Calculated properties

orthorhombic InB2N3 in No. 36 by DFT-PBEsol → hole conductivity effective mass (directional harmonic mean) 0.790 mₑ, alloy formation enthalpy from the P63mc parent compounds InN and BN 256.2 meV per atom
3C-GeC by GFN1-xTB (tight binding) → shear modulus (VRH average) 108.5 GPa, Young's modulus (Voigt–Reuss–Hill average) 265.1 GPa, ΔE_mix vs. Fd-3m Ge and Fd-3m C 1050 meV per atom, isotropic Poisson ratio (VRH) 0.222, longitudinal wave speed cL in a polycrystal 7.323 km s⁻¹, shear sound speed (polycrystalline) 4.379 km s⁻¹
monoclinic ordered Li2CdSi0.5Ge0.5O4 in No. 5 by MACE-MPA-0+D3(BJ) (machine-learned potential) → enthalpy of formation -2.14 eV atom⁻¹
Nb4CN in P21/m, (010) surface, 9.3 Å film by DFT-r2SCAN → workfunction 3.43 eV
face-centered cubic Ag (110), slab thickness = 4.2 Å by revPBE+D3(BJ) → workfunction 4.15 eV [experiment: work function = 4.1 eV ((110) face, recommended value from a review of measurements)]
monoclinic Ti2PtNiSi4 in No. 6, substitutional bismuth on the silicon site (site 2 of 4), 25% Bi-doped by DFT-PBE → density of states within about 0.4 eV of the Fermi energy 0.692 states/eV per atom
NiPt in P-6m2, (11-20) surface, 5.4 Å film by DFT-PBE → density of states within about 0.2 eV of the Fermi energy 1.760 states/eV per atom, spin polarization near the Fermi level -65.58 %, largest atomic spin magnetic moment 0.900 μB
trigonal InGa2P3 in No. 156, substitutional cadmium on the gallium site (site 1 of 2), site fraction 1/8 by WC → calculated largest energy gap near the Fermi level 0.805 eV, calculated highest occupied to lowest unoccupied eigenvalue gap 0.000 eV
tetragonal ordered Sn0.5Ge0.5 in No. 119 by optB86b-vdW → density of states within about 0.4 eV of the Fermi energy 0.134 states/eV per atom
Ti3Co4Al5 in Pm by DFT-PBEsol → a 5.407 Å, cell length b 3.620 Å, lattice parameter c 8.533 Å
Ga3PAsSb in P3m1, (11-20) surface, 4.1 Å film by DFT-HSE06 → IP 5.60 eV
trigonal ordered Sn0.25Si0.75 in No. 156, substitutional gallium on the tin site, site fraction 1/9 by SevenNet-l3i5 (machine-learned potential) → energy of substitution -0.36 eV
tetragonal TiRuNiAl in No. 99 by DFT-PBEsol → enthalpy of formation -0.67 eV atom⁻¹
trigonal Sn3S2Se4 in No. 164 by r2SCAN+D3(BJ) → calculated largest energy gap near the Fermi level 0.932 eV, calculated highest occupied to lowest unoccupied eigenvalue gap 0.932 eV
cubic NbO in No. 221, neutral niobium vacancy, cell size N_atoms = 24 by DFT-PBEsol → density of states within about 0.4 eV of the Fermi energy 0.369 states/eV per atom
rhombohedral ordered Hg0.5Zn0.5S in No. 160 by DFT-r2SCAN → volume per atom 22.6 Å³ per atom
monoclinic ordered In0.625Al0.375As0.25Sb0.75 in No. 6 by DFT-PBEsol → average distance from As to its 4 nearest neighbors 2.593 Å
monoclinic SnGe2SeTe2 in No. 8, substitutional phosphorus on the tellurium site (site 1 of 2), site fraction 1/8 by DFT-PBE (remark: doubtful: it includes the strain energy of another functional's geometry) → energy of substitution 0.72 eV
rhombohedral MgHfO3 in No. 148 by DFT (LDA) → calculated energy gap 5.04 eV
TiAuCu2 in P4/mmm by DFT-PBEsol → net magnetization 0.12 Bohr magnetons per atom
monoclinic TiSn2Se6 in No. 12, two-dimensional structure, number of layers: 2 by DFT-r2SCAN → density of states within about 0.2 eV of the Fermi energy 0.148 states/eV per atom
tetragonal AgO in No. 131 by r2SCAN+D3(BJ) → density of states within about 0.2 eV of the Fermi energy 0.425 states/eV per atom, mean Fermi velocity ⟨vF⟩ 3.650 10⁵ m/s
cubic CdO (001) in No. 225, slab thickness = 16.3 Å by DFT (LDA) (remark: doubtful) → workfunction 5.18 eV
GaAlTe2, sheet by DFT-r2SCAN → average in-plane Young's modulus Y2D 62.95 N/m
hexagonal TaSiC2 in No. 186, neutral silicon vacancy, pure-element reservoirs, 32-atom supercell by DFT-PBEsol → E_f 4.32 eV
monoclinic ordered GeS0.5Te0.5 in No. 8 by DFT-PBEsol → a 7.091 Å, cell length b 3.976 Å, lattice parameter c 6.796 Å, density ρ 5.600 g/cm³, average nearest-neighbor distance ⟨dNN⟩ 2.599 Å, lattice parameter β (conventional cell) 109.3 degrees
triclinic HfTa2NbC4 in No. 2 by DFT-r2SCAN → a 3.186 Å, cell length b 5.520 Å, lattice parameter c 5.524 Å, density ρ 12.35 g/cm³, average nearest-neighbor distance ⟨dNN⟩ 2.237 Å, average distance from Hf to its 6 nearest neighbors 2.281 Å
cubic LiAg2Ge (110) in No. 225, slab thickness = 6.8 Å by DFT (LDA) (remark: doubtful: it includes the strain energy of another functional's geometry) → surface energy per unit area 0.98 J/m²
3R-WS2 in No. 160, two-dimensional structure, number of layers: 5 by DFT (LDA) → cleavage energy 0.21 J/m²
monoclinic CdZn5Te3Se3 in No. 8 by PET-OMAD-S (machine-learned potential) → K0 53 GPa
PdNiGeSi, (010) film, about 12 Å thick (on the ordered crystal's own axes), with V for the outermost Ge by DFT-PBE → average nearest-neighbor distance ⟨dNN⟩ 2.389 Å, thickness d from the bottommost to the topmost atom 10.47 Å, nearest-neighbour separation between a substitutional atom and the host film 2.405 Å
orthorhombic VMoCo2Si2 in No. 31 by MACE-MPA-0 (machine-learned potential) → enthalpy of formation -0.56 eV atom⁻¹